{"formula": "Ge11C", "sg": "P3m1", "xc": "HSE06", "formation energy [eV atom⁻¹]": 0.27}
{"formula": "AlB4N5", "sg": "I-4m2", "xc": "HSE06", "formation energy [eV atom⁻¹]": -1.13}
{"formula": "La-Ru-Zn-Sn compound La2Ru4ZnSn3", "sg": "P-4m2", "xc": "HSE06", "remark": "doubtful: it includes the strain energy of another functional's geometry", "formation energy [eV atom⁻¹]": -0.38}
{"formula": "La-Y-Rh compound LaY3Rh4", "sg": "Cm", "xc": "r2SCAN", "formation energy [eV atom⁻¹]": -0.80}
{"formula": "indium bismuth telluride InBi2Te", "sg": "P-1", "xc": "PBEsol", "formation energy [eV atom⁻¹]": -0.09}
{"formula": "Ba-Ca compound Ba3Ca", "sg": "Fm-3m", "xc": "r2SCAN", "formation energy [eV atom⁻¹]": 0.02}
{"formula": "In5Al2As5P2", "sg": "R3m", "xc": "PET-MAD-S 1.6 (machine-learned potential)", "formation energy [eV atom⁻¹]": -0.42}
{"formula": "Al5N2As3", "sg": "Imm2", "xc": "BEEF-vdW", "formation energy [eV atom⁻¹]": -0.58}
{"formula": "mercury magnesium sulfide Hg4MgS5", "sg": "R-3m", "xc": "PBEsol", "formation energy [eV atom⁻¹]": -0.33}
{"formula": "Ir-Pt-Cu compound IrPtCu2", "sg": "P4mm", "xc": "r2SCAN", "formation energy [eV atom⁻¹]": 0.05}
{"formula": "CdMg2S2Se", "sg": "Imm2", "xc": "PET-OMat-S (machine-learned potential)", "formation energy [eV atom⁻¹]": -1.12}
{"formula": "Ti-Al compound Ti2Al", "sg": "P63/mmc", "xc": "PET-OMAD-S (machine-learned potential)", "formation energy [eV atom⁻¹]": -0.30}
{"formula": "Mg-La-Al compound Mg4LaAl3", "sg": "P4/mmm", "xc": "r2SCAN", "formation energy [eV atom⁻¹]": -0.15}
{"formula": "cesium magnesium lead telluride Cs2MgPbTe4", "sg": "I-42m", "xc": "TPSS", "formation energy [eV atom⁻¹]": -0.73}
{"formula": "Ca2MgNAs", "sg": "P4/mmm", "xc": "WC", "formation energy [eV atom⁻¹]": -1.04}
{"formula": "Ca2CuZn6", "sg": "P-3m1", "xc": "HSE06", "formation energy [eV atom⁻¹]": -0.17}
{"formula": "Sc-Pd-Ag compound ScPd2Ag", "sg": "P4/mmm", "xc": "HSE06", "formation energy [eV atom⁻¹]": -0.81}
{"formula": "nickel monosilicide", "sg": "Immm", "xc": "r2SCAN", "formation energy [eV atom⁻¹]": -0.32, "lab value": "NiSi (Pnma): formation enthalpy = -86.3 kJ/mol"}
{"formula": "rubidium magnesium zinc selenide Rb2MgZn2Se4", "sg": "C2/m", "xc": "r2SCAN", "formation energy [eV atom⁻¹]": -1.20}
{"formula": "Ag2In2Te3Se", "sg": "C2", "xc": "PBEsol", "formation energy [eV atom⁻¹]": -0.25}
{"formula": "AgH4MoNO4", "sg": "I-4", "xc": "MS2", "remark": "doubtful: it includes the strain energy of another functional's geometry", "formation energy [eV atom⁻¹]": -0.90}
{"formula": "BaCa2SiO5", "sg": "P-42m", "xc": "r2SCAN", "formation energy [eV atom⁻¹]": -3.09}
{"formula": "Fe-Ru-Rh compound FeRuRh10", "sg": "C2/m", "xc": "vdW-DF2", "remark": "not the ground state", "formation energy [eV atom⁻¹]": -0.01}
{"formula": "tin germanide SnGe3", "sg": "Imm2", "xc": "LDA", "remark": "doubtful: it includes the strain energy of another functional's geometry", "formation energy [eV atom⁻¹]": 0.07}
{"formula": "palladium cobalt silicide PdCo3Si4", "sg": "R3", "xc": "PBEsol", "formation energy [eV atom⁻¹]": -0.61}
{"formula": "BaSrRh2Co2As4", "sg": "C222", "xc": "PET-OMat-S (machine-learned potential)", "formation energy [eV atom⁻¹]": -0.67}
{"formula": "BiSbSeTe2", "sg": "P2/m", "xc": "HSE06+D3(BJ)", "formation energy [eV atom⁻¹]": -0.26}
{"formula": "Sc2B", "sg": "P-3m1", "xc": "LDA", "formation energy [eV atom⁻¹]": 0.02}
{"formula": "Ti-Pt-Ga compound TiPt2Ga", "sg": "P63/mmc", "xc": "MS0", "formation energy [eV atom⁻¹]": -0.97}
{"formula": "Cu2TeI6", "sg": "R-3", "xc": "r²SCAN+D3(BJ)", "formation energy [eV atom⁻¹]": -0.37}
{"formula": "CsKWO2F4", "sg": "Cm", "xc": "SCAN+rVV10", "formation energy [eV atom⁻¹]": -2.75}
{"formula": "titanium niobium molybdenum silicide TiNbMoSi6", "sg": "P2", "xc": "MACE-MPA-0 (machine-learned potential)", "formation energy [eV atom⁻¹]": -0.54}